DFT results

Within r2SCAN+U, Li4AlCr3O8 (space group P2/m) is found to have a cell volume per atom of 8.6 Å³ per atom.
Within DFT-r2SCAN, orthorhombic CaZn (space group Cmcm) is found to have a cell volume per atom of 26.1 Å³ per atom.
TlAuUNTe (space group P4/nmm) was studied in DFT-r2SCAN, where its cell volume per atom equals 23.5 Å³ per atom.
Within DFT-r2SCAN, K4BeTe3O12 (space group R-3m) is found to have a cell volume per atom of 13.7 Å³ per atom.
Within DFT-r2SCAN, antiferroelectric sodium cyanide (space group Pmmn) is found to have a cell volume per atom of 15.7 Å³ per atom.
Within HSEsol, monoclinic aluminium selenide (space group Cc) is found to have a cell volume per atom of 24.3 Å³ per atom.
tetragonal RbOH·2H$_2$O (space group I4mm) was studied in r2SCAN+rVV10, where its cell volume per atom equals 9.4 Å³ per atom.
Co4Si (space group P-3m1) was studied in DFT-r2SCAN, where its cell volume per atom equals 11.8 Å³ per atom.
Within DFT-PBE, Sn2O3 (space group C2/m) is found to have a cell volume per atom of 20.0 Å³ per atom.
pyrochlore lutetium stannate was studied in r2SCANh, where its cell volume per atom equals 12.3 Å³ per atom.
Within HSEsol, CsCdBr3 (space group Pnma) is found to have a cell volume per atom of 33.3 Å³ per atom. Measurements on CsCdBr3 (P63mc) find a volume of 34.87 Å³/atom (293 K, diffraction).
Within DFT-r2SCAN, triclinic H$_5$O$_{10}$P$_3$ (space group P1) is found to have a cell volume per atom of 10.3 Å³ per atom.